First-principles data

WC run on AlMn₂B₂ MAB phase [Cmmm], under uniaxial strain of +1% in the [100] direction finished: density of states within about 0.2 eV of the Fermi energy = 0.543 states/eV per atom, near-E_F spin polarization = 24.79 %, largest on-site spin moment = 0.370 Bohr magnetons; vs expt.: unstrained AlMn2B2 (Cmmm): ordered moment = 0.71 μB (for Mn, 1.6 K, neutron powder diffraction)
PBEsol run on SnGe [Imm2], under uniaxial strain of +1.2% in the [010] direction finished: density of states within about 0.2 eV of the Fermi energy = 0.097 states/eV per atom, strain energy per atom = 0.883 meV per atom, stress along the uniaxial loading direction (positive for tension) = 0.869 GPa
PBE run on TiNbSi2 [Pmm2] finished: density of states within about 0.2 eV of the Fermi energy = 0.583 states/eV per atom, avg. Fermi velocity v_F = 4.527 10⁵ m/s
PBE+D3(BJ) run on CaN₂ [I4/mmm] finished: density of states within about 0.2 eV of the Fermi energy = 0.444 states/eV per atom, avg. Fermi velocity v_F = 5.479 10⁵ m/s
PBE+D3 run on Al₄Ba [I4/mmm], under biaxial strain of +3% in the (001) plane finished: density of states within about 0.2 eV of the Fermi energy = 0.316 states/eV per atom, strain energy per atom = 11.70 meV per atom, average in-plane stress (tensile positive) = 2.337 GPa
r2SCAN run on SnGeCS [R3m], P = 4 GPa finished: density of states within about 0.2 eV of the Fermi energy = 0.201 states/eV per atom
LDA (VWN) run on ZnIr [P6₃/mmc], at the lattice parameters of IrSn (remark: doubtful) finished: density of states within about 0.2 eV of the Fermi energy = 1.443 states/eV per atom, avg. Fermi velocity v_F = 2.962 10⁵ m/s
PBE run on Sn₂Ag₃Pd₃ [Pmm2] finished: density of states within about 0.2 eV of the Fermi energy = 0.404 states/eV per atom
PBEsol run on FePt₂Co [R-3m] (remark: doubtful) finished: density of states within about 0.2 eV of the Fermi energy = 0.948 states/eV per atom, avg. Fermi velocity v_F = 3.649 10⁵ m/s, near-E_F spin polarization = -60.39 %, largest on-site spin moment = 2.823 Bohr magnetons
LDA run on Sn₃Si₅ [R3m], under biaxial strain of +2% in the (0001) plane (remark: doubtful) finished: density of states within about 0.2 eV of the Fermi energy = 0.032 states/eV per atom
LAK run on Sn₃InAu [Cc], under uniaxial strain of -1% in the [001] direction finished: density of states within about 0.2 eV of the Fermi energy = 0.364 states/eV per atom
PBE run on Nb₄AsP₃ [Cm], under biaxial strain of +2% in the (001) plane (remark: doubtful) finished: density of states within about 0.2 eV of the Fermi energy = 0.157 states/eV per atom